First-principles data

LAK predicts that orthorhombic samarium orthoaluminate has a bulk modulus B0 of 197 GPa. In the lab, SmAlO3 (Pnma) shows a bulk modulus of 198 GPa (perovskite, isotropic aggregate).
HSE06+D3 gives δ-dinickel silicide a ΔEf of -0.7 eV per atom. In the lab, it shows a formation enthalpy of -33.6 kcal/mol (298 K).
PBE+D3 predicts that portlandite (hydrated lime) (remark: the highest polar mode's) has a Γ-point TO mode frequency of 3696 1/cm.
r2SCAN+rVV10 gives A15 Nb3Ir a cohesive energy of 7.46 eV per atom.
vdW-DF3-opt2 gives rock-salt potassium bromide a volume of 35 Å^3/atom. When it is measured, the volume is 35.94 Å³/atom (diffraction).
HISS predicts that defect chalcopyrite zinc gallium selenide (I-4) (single point on the r2SCAN geometry) has a computed VBM–CBM gap of 2.9 eV. Experimentally, it has a band gap of 2.47 eV (powder, 295 K, diffuse reflectance).
vdW-DF2 predicts that half-Heusler HfNiSn (F-43m) has a computed min. direct gap of 1.09 eV.
BEEF-vdW predicts that chalcopyrite AGS (I-42d) has an isotropic shear modulus of 18.7 GPa, an aggregate Young's modulus of 50.4 GPa, a polycrystalline Poisson's ratio ν of 0.345, a C11 of 73.8 GPa, a C12 of 45.4 GPa and a C13 of 46.3 GPa. In the lab, it shows a shear modulus of 19 GPa, a Young's modulus of 52 GPa, a Poisson's ratio of 0.37, a C11 of 87.9 GPa (chalcopyrite, Brillouin scattering), a C12 of 56 GPa (average of published measurements) and a C13 of 59.2 GPa (tetragonal, single crystal, 298 K).
HLE17 gives Li2SO4·H2O (P21) (on the r2SCAN structure) a computed VBM–CBM gap of 7.5 eV.
BEEF-vdW predicts that CeIn3 (Pm-3m) has a ΔEf of -0.4 eV per atom. Experiment gives it a formation enthalpy of -47.88 kcal/mol, or -0.5191 eV/atom (AuCu3 type, 298 K, DTA).
PBEsol predicts that C15 NbCo2 (Fd-3m) has a spin magnetic moment of Nb of 0.00 μB and a spin magnetic moment of Co of 0.00 μB.
PBEsol predicts that eta-carbide-type Ti4Ni2O has a volume of 12 Å^3/atom. Measurements on it find a volume of 12.98 Å³/atom (diffraction).
PBEsol with ACBN0's U's gives K3NaSn3Se8 (P4/nbm) (at the r2SCAN+rVV10 geometry) a computed VBM–CBM gap of 2.3 eV. In the lab, K3NaSn3Se8 (tetragonal) shows a band gap of 2.2 eV.
SCAN gives zinc-blende AlAs (F-43m) a computed min. direct gap of 2.51 eV. When it is measured, the smallest direct gap is 3.13 eV (Γ point).
revPBE+D3 predicts that Rb2Zn3(SeO3)4 (P21/c) has a volume of 18 Å^3/atom. When it is measured, the volume is 17.32 Å³/atom (293 K, diffraction).
r2SCAN+D3 gives Heusler Ru2MnGa (Fm-3m) a spin magnetic moment of Mn of 2.97 μB.
PBE0 gives Dy4GaSbS9 (Aea2) a volume of 22 Å^3/atom. Experimentally, it has a volume of 21.73 Å³/atom (293 K, diffraction).
vdW-DF2 predicts that Co2VGa (Fm-3m) has a spin magnetic moment of Co of 0.95 μB and a spin magnetic moment of V of 0.19 μB.
r2SCAN+D3 predicts that orthorhombic barium bromide has a computed min. direct gap of 4.75 eV.
PBE0 gives Nd2Te3 (Pnma) a cell parameter a of 12.298 Å, a lattice constant b of 4.419 Å and a c lattice constant of 12.032 Å. In experiments on it, a = 12.186, b = 4.387, c = 11.869 Å (153 K, diffraction, on the paper's own axes).
r²SCAN predicts that chromium carbonyl (Pnma) has a ΔEf of -0.8 eV per atom.
revPBE+D3 predicts that lanthanum zirconate pyrochlore has a bulk modulus B0 of 160 GPa. When La2Zr2O7 (Fd-3m) is measured, the bulk modulus is 171 GPa (pyrochlore, 298 K, value for fully dense material, ultrasonic pulse-echo).
LAK gives ScNi (Pm-3m) a cell parameter a of 3.190 Å. In experiments on it, a = 3.171 Å (diffraction).
PBEsol predicts that B2 ZrRu has a cell parameter a of 3.231 Å. As measured, ZrRu (Pm-3m) has a = 3.253 Å (diffraction).